Calculated properties

## AlInP2 (P3m1), biaxial ε∥ = +2%, (11-20) plane
DFT-PBEsol results
remark: without LO-TO splitting
highest zone-center phonon frequency: 392 cm-1

## FeRuSc2O6 (Pmm2)
AM05 results
remark: doubtful: it includes the strain energy of another functional's geometry
formation energy: -1.87 eV/atom

## Al3GaP2As2 (Pm), uniaxially strained by +2.4% along [001]
DFT-PBEsol results
hole mass (harmonic mean over directions): 0.252 m_e
energy relative to the unstrained cell: 4.397 meV/atom
uniaxial stress, positive in tension: 2.772 GPa

## ZrSnS4, sheet, +1% uniaxial strain in its plane, at right angles to a shortest lattice vector
DFT-HSE06 results
calculated band gap: 1.10 eV

## FeCsTe2 (C2/c)
DFT-PBEsol results
largest spin moment on one atom: 3.009 μB

## CoFeMn2 (P4mm), biaxial ε∥ = -0.75%, (110) plane
DFT-PBE results
density of states within about 0.2 eV of the Fermi level: 0.970 states/eV per atom
mean Fermi velocity: 1.882 10⁵ m/s
spin polarisation near the Fermi level: 55.62 %
largest spin moment on one atom: 2.568 μB
energy relative to the unstrained cell: 1.614 meV/atom
mean in-plane stress, positive in tension: -2.823 GPa

## SnSiO4 (P6_3mc), constrained to the GeSiO4 lattice
HSE03 results
calculated smallest direct gap: 5.782 eV

## MoW2Nb (Pmmm)
RPBE results
calculated band gap: 0.00 eV

## CaMn2Pb2 (I4/mmm), spins alternating (001) planes
LDA (VWN) results
calculated band gap: 0.00 eV

## Cs2SrV4O12 (P4/mmm), at 6 GPa
DFT-PBEsol results
volume: 16.8 Å³/atom
observed: Cs2SrV4O12 (P4/mmm) at ambient pressure: volume 18.41 Å³/atom (diffraction)

## AlAu2 (P6_3/mmc)
DFT-PBEsol results
density of states within about 0.2 eV of the Fermi level: 0.224 states/eV per atom

## WC-type tantalum nitride
DFT-r2SCAN results
density of states within about 0.2 eV of the Fermi level: 0.028 states/eV per atom

## Zn2SnCdO4 (Imm2)
MACE-MPA-0+D3(BJ) (machine-learned potential) results
lowest optical phonon at the zone centre (negative if imaginary): -108.2 cm⁻¹

## CsFeS2 (Immm), +1.5% biaxial strain in the (001) plane
DFT-PBEsol results
net magnetic moment: 0.00 μB/atom

## MoReNa2O6 (R-3)
DFT-PBEsol results
density of states within about 0.2 eV of the Fermi level: 0.271 states/eV per atom

## FeSrNO2 (P4/mmm), biaxial ε∥ = +2%, (001) plane
DFT-PBE results
lattice constant a: 4.076 Å
lattice constant c: 3.558 Å
density: 5.321 g/cm³
mean distance to the nearest neighbour: 2.068 Å
shortest distance from N to its first shell of neighbours: 1.779 Å
longest distance from N to its first shell of neighbours: 1.779 Å

## GaIn2N2Sb (Imm2)
HSEsol results
calculated band gap: 0.00 eV

## altaite (lead telluride)
GW (G0W0@PBE) results
calculated smallest direct gap: 0.988 eV
observed: smallest direct gap 0.32 eV (rocksalt, 300 K, direct)

## Co3Ni2Si10 (C2/m), +6.75% shear strain between [100] and [010]
DFT (LDA) results
calculated band gap: 0.00 eV

## Ni3La (R-3m), uniaxially strained by -1% along [1-100]
DFT-PBEsol results
energy relative to the unstrained cell: 0.508 meV/atom
uniaxial stress, positive in tension: -1.200 GPa

## Ag2I3 (R-3c), at 3 GPa
RPBE+D3 results
calculated band gap: 0.00 eV

## TbZn2Ga (Fm-3m)
DFT-PBE results
net magnetic moment: 1.65 μB/atom

## wurtzite indium antimonide, uniaxially strained by +0.75% along [1-100]
DFT-PBEsol results
remark: without LO-TO splitting
highest zone-center phonon frequency: 174 cm-1
observed: unstrained InSb (F-43m): highest zone-centre phonon 179.5 cm⁻¹ (300 K, THz-TDS and far-FTIR reflectivity)

## CuAuCl2 (P3m1)
DFT-PBE results
remark: doubtful: the gap is so narrow that the bands may be inverted
hole mass (harmonic mean over directions): 0.727 m_e

## NaO4I (I4_1/a), uniaxially strained by -2.4% along [110]
DFT (LDA) results
lowest optical phonon at the zone centre (negative if imaginary): 89.65 cm⁻¹

## Cd3MgO4 (P3m1), uniaxially strained by +0.5% along [0001]
DFT (LDA) results
mean transverse strain: -0.228 %

## CdZnTe2 (R3m)
PET-OMat-S (machine-learned potential) results
volume: 32.9 Å³/atom

## ZnSnS2 (P4/mmm)
DFT-PBEsol results
density: 5.204 g/cm³
mean distance to the nearest neighbour: 2.696 Å
lattice constant a: 3.833 Å
lattice constant c: 5.391 Å
mean distance from the Zn site to its 6 nearest neighbours: 2.705 Å

## GaInY2O6 (R3)
DFT-r2SCAN results
volume: 12.8 Å³/atom

## LaOBiTe2 (P4/nmm)
r²SCAN+rVV10 results
elastic constant C13: 31.97 GPa
elastic constant C33: 64.80 GPa
elastic constant C44: 5.71 GPa
Poisson's ratio (Hill average): 0.344

## ZnTi4GeC2 (P-6m2)
PET-MAD-S 1.6 (machine-learned potential) results
shear modulus (Hill average): 83.95 GPa
Young's modulus (Hill average): 209.9 GPa
elastic constant C11: 266.2 GPa
elastic constant C12: 79.55 GPa
elastic constant C13: 85.60 GPa
elastic constant C33: 227.4 GPa

## calcium sulfide (CaS) (Fm-3m), constrained to the CaSe lattice
DFT-r2SCAN results
hole mass (harmonic mean over directions): 0.573 m_e